DFT results

crystal; symmetry; system; observed; method; remark; result
B2 AlIr; Pm3̄m; under biaxial strain of +0.75% in the (110) plane; -; r²SCAN+rVV10; -; volume 13 A^3/atom
AgSrZn; P6̄m2; -; -; GGA-PBEsol; -; volume 25 A^3/atom
HI₂Rb; I4/mcm; -; -; GGA-PBEsol; -; volume 37 A^3/atom
CrMoNb; Imma; -; -; GGA-PBEsol; -; "polycrystalline longitudinal sound velocity 5.863 km s⁻¹; transverse elastic wave velocity in the polycrystal 2.331 km s⁻¹; θ_D from elastic constants 317.8 K"
NaCdPO4; I-4; +1.5% biaxial strain in the (100) plane; -; GGA-PBEsol; -; "frequency of the lowest Γ-point optical mode (negative values denote imaginary frequencies) 102.7 cm^-1; average high-frequency dielectric constant 2.595; mean long-wavelength refractive index 1.611"
Mg₂SeTe; R3̄m; -; -; GGA-PBEsol; -; frequency of the lowest Γ-point optical mode (negative values denote imaginary frequencies) 77.59 cm^-1
Al₂CaZn₂; P4/mmm; -; -; HSE; without LO-TO splitting; ω_max(Γ) 300 cm^-1
Mo₅Ta₃; P4mm; -; -; PET-MAD-S 1.6 (machine-learned potential); without LO-TO splitting; ω_max(Γ) 237 cm^-1
AsN₃Y₄; Pm3̄m; -; -; HSE; doubtful: the cell and its end members may not have kept one structure; mixing enthalpy with respect to Fm3̄m YN and Fm3̄m YAs 437.8 meV atom⁻¹
AlAuGaMg₄Pt₃; P1; -; -; GGA-PBEsol; -; "D(E) averaged from about 0.4 eV below to about 0.4 eV above E_F 0.314 states/eV per atom; G_H 45.10 GPa; E_Hill 118.3 GPa; highest Γ-point phonon frequency of the simulation cell 408.9 cm^-1; mixing enthalpy with respect to C2 Mg₄Pt₃AuGa₂ and C2 Mg₄Pt₃AuAl₂ -0.737 meV atom⁻¹; ν (Hill average) 0.311"
AlAs; -; under biaxial strain of -2% in the (111) plane; unstrained AlAs (zinc blende, F-43m): highest zone-centre phonon = 363 cm⁻¹ (Raman); r²SCAN; without LO-TO splitting; ω_max(Γ) 372 cm^-1
MgGeP2; I-42d; +2.4% uniaxial strain along [001]; unstrained MgGeP2 (sphalerite, F-43m): band gap = 2.0 eV; HISS; -; calculated band gap 2.6 eV
MgAl; P4/mmm; -; -; BEEF-vdW; -; frequency of the lowest Γ-point optical mode (negative values denote imaginary frequencies) 213.3 cm^-1
FeSi-type RuSi; -; uniaxial strain ∥ [001]: +3%; -; CHGNet 0.3.0 (machine-learned potential); -; volume 13 A^3/atom
F₆LiRu; R3̄; -; -; rVV10+U; -; maximum atom-resolved spin moment 2.092 μB
MoS₈W₃; Pmm2; -; -; HSE06+D3(BJ); -; volume 17 A^3/atom
Hg₄Se₃SnTe₂; R3m; -; -; PET-OMAD-S (machine-learned potential); -; volume 25 A^3/atom
AlO₆SbSr₂; I4/m; -; -; SCAN0; -; volume 11 A^3/atom
Ag₂AuCl₆K₃; C2/m; -; -; GGA-PBEsol; -; heat of formation -1.1 eV/atom
S₅Sn₃Te; P31m; -; -; vdW-DF-C09; doubtful: it relaxed to a cell whose proportions differ from the given one's by over 8%; electron effective mass m* 0.30 m₀
GePtZr; F4̄3m; under biaxial strain of -4.5% in the (001) plane; -; GGA-PBEsol; -; calculated band gap 1.1 eV
TiSiC2; R3m; -0.5% uniaxial strain along [0001]; -; PBEsol on HSE06 bands + SOC; -; "isotropically averaged hole mobility (T = 300 K) 56.50 cm²/(V s); longitudinal hole mobility μ_h (along the stress, T = 300 K) 91.35 cm²/(V s); average hole mobility perpendicular to the stress at 300 K 39.08 cm²/(V s)"
Mg6SnO8; Fm-3m; -; -; MS1; doubtful; reciprocal of the direction-averaged inverse hole effective mass 1.607 m₀
F₆HgSi; R3̄; cell parameters taken from HgGeF₆; -; r²SCANh+SOC; -; calculated band gap 4.8 eV